Simulation summary

Ba2RaAl3Si3H3 (R3) by DFT (PBEsol) -> onset of strong absorption (10 per μm) 1.286 eV, reflectance at 589 nm 50.42 %, refractive index at 589 nm 4.792, extinction coefficient at 589 nm 2.261, refractive index at 193 nm 1.136, extinction coefficient at 193 nm 1.845
Bi2S2Te (R3m) by HSE06+D3(BJ) -> calculated widest gap near the Fermi level 1.249 eV, calculated gap between filled and empty levels 1.249 eV
AlGa2B2As5(010) (Cm, no. 8), 7.4 Å thick by r2SCAN meta-GGA -> ionization potential 5.35 eV
V2Cr2GaSe8 (Imm2) by r2SCAN meta-GGA -> largest spin moment on one atom 2.988 μB
AgSrBa2(010) (Pnma, no. 62), 11.1 Å thick by HLE17 -> density of states within about 0.2 eV of the Fermi level 1.567 states/eV per atom
Cu2HgSiS4 (Pmn21) by DSH -> calculated widest gap near the Fermi level 2.103 eV, calculated gap between filled and empty levels 2.103 eV
LaCu2F8 (I422), neutral Cu vacancy, 33-atom cell by DFT (PBEsol) -> density of states within about 0.4 eV of the Fermi level 0.437 states/eV per atom, spin polarisation near the Fermi level -12.51 %, net spin moment of the cell 0.415 μB, largest spin moment on one atom 0.112 μB
Al6As5N (P31m) by DFT (PBEsol) -> onset of strong absorption (10 per μm) 2.620 eV, reflectance at 589 nm 33.78 %, refractive index at 589 nm 3.772, extinction coefficient at 589 nm 0.110, refractive index at 193 nm 1.262, extinction coefficient at 193 nm 2.579
tetragonal SiS2, point defect Ga_{Si}, 1 of 8 replaced by r2SCAN meta-GGA -> lattice constant a 5.489 Å, lattice constant c 8.914 Å, mean distance from the doped site to its 4 nearest neighbours 2.276 Å, change in volume per atom 0.125 %
Ir2CoGa4 (R-3m), Ru substituting for Ir, 1 in 8 by DFT (PBEsol) -> substitution energy 0.61 eV
Al8Sc3La (P3m1, no. 156), neutral point defect V_{Sc} (next to 12 Al, 1 La and 3 Sc), relative to the pure elements, supercell of 36 atoms by r2SCAN meta-GGA -> defect formation energy 2.77 eV
InPt6Nb (P4/mmm, no. 123) by r2SCAN meta-GGA -> lattice constant a 3.997 Å, lattice constant c 7.976 Å
InOsO4 (P21/c, no. 14) by SCAN -> density of states within about 0.4 eV of the Fermi level 0.275 states/eV per atom, spin polarisation near the Fermi level 5.22 %, largest spin moment on one atom 1.764 μB
Cu3Pd4Pt (Pmma, no. 51), neutral point defect Pd_{Pt}, relative to the pure elements, supercell of 32 atoms by mBEEF (remark: doubtful: it includes the strain energy of another functional's geometry) -> defect formation energy 0.13 eV
Mo3NbTi2 (Amm2, no. 38) by DFT (PBEsol) -> density of states within about 0.2 eV of the Fermi level 0.933 states/eV per atom, shear modulus (Hill average) 66.90 GPa, Young's modulus (Hill average) 180.6 GPa, Poisson's ratio (Hill average) 0.349, longitudinal speed of sound in a polycrystal 5.881 km/s, transverse speed of sound in a polycrystal 2.829 km/s
K2MgGeS4 (C2), (100) surface, 10.6 Å film by WC (remark: doubtful: it includes the strain energy of another functional's geometry) -> surface energy 0.31 J/m²
WRu2 (I41/amd), (001) surface, 17.6 Å film by r²SCAN+rVV10 -> density of states within about 0.2 eV of the Fermi level 0.782 states/eV per atom
BaMgAg2In2 (C2/m), Rb substituting for Ba, 1 in 4 by r2SCAN meta-GGA -> lattice constant a 8.254 Å, lattice constant b 4.772 Å, lattice constant c 8.207 Å, mean distance from the doped site to its 14 nearest neighbours 3.896 Å, change in volume per atom 1.123 %
Ge4HfSnO8 (P2/m, no. 10), neutral point defect V_{Ge} (site 1 of 2), relative to the pure elements, supercell of 42 atoms by PET-OMat-S (machine-learned potential) -> defect formation energy 1.78 eV
Pt2Ta(001) (I4/mmm, no. 139), 4.2 Å thick by r2SCAN meta-GGA -> work function 5.41 eV
Al2Pd8Hf(001) (Immm, no. 71), 12.2 Å thick by HISS -> calculated band gap 0.00 eV
SnK2SeTe (P-1, no. 2) by r2SCAN meta-GGA -> lattice constant a 4.480 Å, lattice constant b 9.202 Å, lattice constant c 9.788 Å
RhWV2(110) (P4/mmm, no. 123), 6.4 Å thick by r2SCAN meta-GGA -> mean distance to the nearest neighbour 2.559 Å, distance between the film's outermost nuclei 4.251 Å, shortest distance between two atoms 2.515 Å
Rh7Lu4Ge6 (Im-3m, no. 229), neutral point defect Rh_{i}, cell size N_atoms = 34 by r2SCAN meta-GGA (remark: doubtful: the result may have an error that comes from the set-up or the analysis) -> largest shift of a host atom 3.230 Å
Zr3As2, (001) thin film, thickness ≈ 10 Å, Ti substituted for the outermost Zr by DFT (PBEsol) -> mean distance to the nearest neighbour 2.655 Å, height between the outermost atoms 8.750 Å, distance from a replaced site to the nearest atom of the rest of the film 2.572 Å
Ti2Hf2CdMgO10 (Cm, no. 8) by HSE06 hybrid DFT (remark: doubtful: it includes the strain energy of another functional's geometry) -> energy of mixing from MgHfTiO5 and CdHfTiO5 in the Cmc21 structure 4.152 meV/atom
HfTa3 (P4/mmm) by HISS -> volume 19.1 Å³ per atom
TlScGeCl6(11-20) (P312, no. 149), 13.4 Å thick by r2SCAN meta-GGA -> electron affinity 3.46 eV
HfSbTe4 (C2/m, no. 12) by r²SCAN+D3(BJ) -> mean spacing of the layers 6.632 Å
double perovskite OsFeCa2O6(010) (P21/c, no. 14), 8.3 Å thick by HSE06 hybrid DFT (remark: doubtful) -> calculated band gap 1.10 eV [experiment: bulk OsFeCa2O6 (P21/c): band gap = 1.2 eV]
Hf2N2O (P21/m, no. 11), point defect Se_{N} (4-fold site), 1 of 16 replaced by HSE06 hybrid DFT -> calculated widest gap near the Fermi level 1.963 eV, calculated gap between filled and empty levels 0.000 eV
SrN6(010) (Fddd, no. 70), 14.4 Å thick by HSE06 hybrid DFT -> ionization potential 6.35 eV